DFT results

TaBiBa2O6 (I4/m), +1.2% uniaxial deformation along [001] | DFT (LDA) | mean atomic volume 15 Å³/atom
InAlN2 (P3m1), on the lattice of GaAlN2 | HSE06@PBE | calculated E_gap 2.8 eV; vs measured: Al0.5In0.5N (alloy, wurtzite, P63mc): optical gap 2.56 eV (film, sputtered on sapphire, degenerate n-type 10^20-10^21 cm-3, Burstein-Moss shifted)
rock-salt RbH | DFT (LDA) | calculated E_gap 2.5 eV; vs measured: optical gap 4.91 eV (at an unstated temperature, by optical transmission)
VLi2Se2 (P-4m2), P-4m2 ordering, 33% unlike pairs | DFT-PBE | total magnetic moment per atom 0.6 μB per atom
SnCuO2, 2D sheet, under an in-plane biaxial strain of +1.6% | PET-OMAD-S (machine-learned potential) (remark: without LO-TO splitting) | ω_max(Γ) 514 cm⁻¹
Sn3GeO8 (I-42m), -1.2% biaxial strain in the (001) plane | DFT-PBEsol | strain along the (001) plane normal 1.249 %
MoO3, sheet, -1% biaxial strain in its plane | WC | ionization potential (IP) 8.1 eV
TiHf2C3 (P-3m1), (0001) biaxial strain, ε∥ = +1.5%, ε⊥ = 0 | LDA (VWN) | electronic DOS in a window of about ±0.2 eV centered on the Fermi energy 0.155 states/eV per atom
AlFeLa2O6 (R-3) | SevenNet-0 (machine-learned potential) (remark: without LO-TO splitting) | ω_max(Γ) 678 cm⁻¹
ZnHgO2 (P3m1) | SevenNet-l3i5 (machine-learned potential) | mean atomic volume 15 Å³/atom
Ti2SiGe (C2/m), -1.2% biaxial strain in the (001) plane | DFT-PBEsol | electronic DOS in a window of about ±0.2 eV centered on the Fermi energy 0.516 states/eV per atom | Fermi-surface average of vF 3.384 10⁵ m/s | elastic strain energy 2.670 meV per atom | mean in-plane stress σ∥ (positive = tensile) -2.410 GPa
FeNi2Co (P4/mmm) | PET-OMat-S (machine-learned potential) | mean atomic volume 11 Å³/atom